Computed values

Formula & Space group & Case & Method & Volume per atom [Å³ per atom] & lab value \\
\hline
Cu$_{2}$SiTe$_{4}$ & I-42m, no. 121 & - & PBEsol & 26.3 & - \\
MnScSb$_{2}$ & P-3m1, no. 164 & - & PET-OMat-S (machine-learned potential) & 22.7 & - \\
SrAuTeF & P4/nmm, no. 129 & - & CAM-B3LYP & 22.9 & - \\
Rb$_{2}$HfCl$_{4}$Br$_{2}$ & C2/m, no. 12 & - & HSE06 & 32.6 & - \\
RbMgCuTe$_{2}$ & I-4m2, no. 119 & - & r2SCAN & 30.1 & - \\
Zr$_{3}$Co$_{2}$Cu & P4/mmm, no. 123 & +0.5% isotropic strain within the (001) plane & PBEsol & 15.9 & - \\
Ti$_{2}$Ag$_{3}$ & P4/nmm, no. 129 & - & r2SCAN & 16.9 & - \\
ordered CaAl$_{1.5}$Ga$_{2.5}$ & Amm2, no. 38 & - & r2SCAN+SOC & 20.4 & - \\
C$_{14}$H$_{12}$Cl$_{6}$Si$_{2}$ & P-1, no. 2 & +1.5% isotropic strain within the (001) plane & rVV10 & 13.2 & unstrained C14H12Cl6Si2 (P-1): volume = 13.78 Å³/atom (293 K, diffraction) \\
Cs$_{2}$LiLuI$_{6}$ & P4/mmm, no. 123 & P4/mmm atomic arrangement with 33% mixed pairs & HSE06 & 45.2 & - \\
Cs2Cu2Cd2Se3S & Cm & +1.5% uniaxial strain along [100] & r2SCAN & 29.6 & - \\
Au$_{2}$CdTe$_{2}$ & P2$_{1}$/m, no. 11 & - & PBEsol & 23.7 & - \\
Cu7Sn3 & C2/m & - & r2SCAN & 14.9 & - \\
Nb$_{5}$Cr & Cmmm, no. 65 & - & PET-OMat-S (machine-learned potential) & 17.2 & - \\
CoAsS (cobalt sulfarsenide) & P2/m, no. 10 & - & r2SCAN & 14.9 & CoAsS (Pca21): volume = 14.51 Å³/atom (diffraction) \\
D019 V$_{3}$Sn & - & -1.5% isotropic strain within the (0001) plane & SG4 & 14.8 & unstrained V3Sn (P63/mmc): volume = 15.99 Å³/atom (diffraction) \\
Ti$_{3}$Co$_{3}$NiPtAl$_{2}$ & Cm, no. 8 & under uniaxial strain of -3.6% in the [010] direction & MACE-MPA-0 (machine-learned potential) & 13.2 & - \\
Au3Sn & Fm-3m & - & HSEsol & 18.5 & - \\
In$_{2}$GaP$_{2}$As & Imm2, no. 44 & - & r2SCAN & 24.7 & - \\
Co$_{3}$Pd$_{2}$Pt$_{3}$ & P3m1, no. 156 & - & PBEsol & 13.5 & - \\
Ta$_{2}$WMoN$_{4}$ & P3m1, no. 156 & at 4 GPa & r2SCAN-L & 10.4 & - \\
Hg$_{2}$ZnSb$_{2}$ & P3m1, no. 156 & +1% isotropic strain within the (0001) plane & PET-OMAD-S (machine-learned potential) & 25.2 & - \\
Fe$_{2}$Si$_{8}$As$_{3}$P$_{5}$ & P1, no. 1 & P1 atomic arrangement with 58% mixed pairs & PET-OMat-S (machine-learned potential) & 16.8 & - \\
Ga$_{7}$PAs$_{6}$ & R3m, no. 160 & - & GFN1-xTB (tight binding) & 23.8 & - \\
Co$_{7}$Al & Fm-3m, no. 225 & - & PBEsol & 10.6 & - \\
HfZr$_{2}$Ti$_{2}$O$_{10}$ & R3m, no. 160 & - & PBEsol & 10.1 & - \\
Au$_{4}$Li$_{4}$Ge & I4/mmm, no. 139 & - & LDA & 15.5 & - \\
Sc3NiGa2Al3 & P-62m & - & SevenNet-l3i5 (machine-learned potential) & 17.3 & - \\
PtAgCuAl & Pmmm & +1.6% biaxial strain in the (001) plane & LDA & 14.0 & - \\
Fe$_{2}$Co$_{7}$ & P-31m, no. 162 & - & EAM (force field) & 11.2 & - \\
InGa$_{2}$BP$_{4}$ & R3m, no. 160 & - & r2SCAN & 19.4 & - \\
ZrPdSi & Pnma & - & r2SCAN & 16.4 & - \\